{"formula": "NiPd2Ag", "sg": "P4/mmm", "case": "(101) surface plane", "xc": "DFT-r2SCAN", "surface formation energy [J m-2]": 1.49}
{"formula": "beta-nickel monoaluminide", "xc": "DFT-PBEsol", "E_form [eV atom⁻¹]": -0.67, "experimental value": "formation enthalpy -0.687 eV per atom (give or take 0.018, at room temperature, by solution calorimetry)"}
{"formula": "Zr3TiN5", "sg": "C2/m", "xc": "DFT-r2SCAN", "cell volume per atom [Å^3/atom]": 11.6}
{"formula": "Be4SnS4", "sg": "R-3m", "xc": "r2SCAN+rVV10", "mass density [g cm⁻³]": 3.27, "formation energy with respect to competing phases [meV/atom]": 66, "cohesive energy Ec [eV atom⁻¹]": 4.51, "electronic DOS g(EF) [per eV per atom]": 0.07}
{"formula": "ScIn3O6", "sg": "P2/c", "xc": "DFT-r2SCAN", "mass density [g cm⁻³]": 6.29, "formation energy with respect to competing phases [meV/atom]": 14, "cohesive energy Ec [eV atom⁻¹]": 5.17}
{"formula": "WReO6", "sg": "Fm-3m", "case": "spin polarization neglected", "xc": "r2SCAN+U", "E_form [eV atom⁻¹]": -2.01}
{"formula": "PaSc3Ir3PtSb3Te", "sg": "R3m", "xc": "DFT-r2SCAN", "bulk modulus B [GPa]": 127}
{"formula": "paramontroseite vanadium dioxide", "xc": "r2SCAN+U", "transport spin polarization for the optimal current direction [%]": 0.00, "largest altermagnetic band splitting [eV]": 0.00, "average altermagnetic (AM) splitting of opposite-spin bands [eV]": 0.000, "energy gain of the most stable altermagnetic configuration over the lowest non-altermagnetic one [meV per magnetic atom]": -14.6}
{"formula": "LaCo14B2", "sg": "I4/mmm", "xc": "DFT-r2SCAN", "bulk modulus B [GPa]": 177}
{"formula": "MgScNb2N5", "sg": "Cm", "xc": "DFT-r2SCAN", "cell volume per atom [Å^3/atom]": 11.8}
{"formula": "Sc7Zr2S11", "sg": "P-1", "xc": "r2SCAN+rVV10", "modulus of rigidity (G) [GPa]": 62, "Young's modulus [GPa]": 153}
{"formula": "stishovite (silica)", "xc": "PBE0", "cell volume per atom [Å^3/atom]": 7.8, "experimental value": "volume 7.77 Å³/atom (diffraction)"}
{"formula": "AlN3", "sg": "C2", "xc": "DFT-r2SCAN", "E_form [eV atom⁻¹]": 0.55}
{"formula": "Sr2ScOsO6", "sg": "Fm-3m", "xc": "DFT-r2SCAN", "cell volume per atom [Å^3/atom]": 12.8}
{"formula": "Cu2SiO4", "sg": "I41/amd", "xc": "r2SCAN+U", "cell volume per atom [Å^3/atom]": 9.6}
{"formula": "Ti5Mo3Fe11", "sg": "P-6m2", "xc": "DFT-r2SCAN", "cell volume per atom [Å^3/atom]": 13.5}
{"formula": "VCoRuSi", "sg": "P4/nmm", "xc": "DFT-r2SCAN", "modulus of rigidity (G) [GPa]": 115, "Young's modulus [GPa]": 301}
{"formula": "MoMn", "sg": "Cmme", "case": "double counting: fixed, bands: r2scan, kelvin: 600", "xc": "r2SCAN+DMFT at 600 K with a fixed double counting, paramagnetic", "DMFT bandgap Eg in the PM phase [eV]": 0.0, "largest long-time local moment (z component, paramagnetic DMFT) [Bohr magnetons]": 2.58, "maximum DMFT instantaneous local moment √⟨m_z²⟩ [Bohr magnetons]": 3.09}
{"formula": "Li22Cu4O13", "sg": "C2/m", "xc": "DFT-r2SCAN", "cell volume per atom [Å^3/atom]": 8.7}
{"formula": "Os3ReO8", "sg": "Immm", "xc": "DFT-r2SCAN", "E_form [eV atom⁻¹]": -1.15}
{"formula": "cubic GeV4S8", "xc": "r2SCAN+rVV10", "cell volume per atom [Å^3/atom]": 17.7}
{"formula": "Fe2VO5", "sg": "C2/c", "xc": "r2SCAN+U", "mass density [g cm⁻³]": 4.10, "formation energy with respect to competing phases [meV/atom]": 52}
{"formula": "MgBeH4", "sg": "Cmcm", "xc": "DFT-r2SCAN", "net magnetic moment μ [μB/atom]": 0.00}
{"formula": "diantimony tetroxide", "sg": "P-1", "case": "(001) surface plane", "xc": "DFT-r2SCAN", "ionization potential [eV]": 6.60}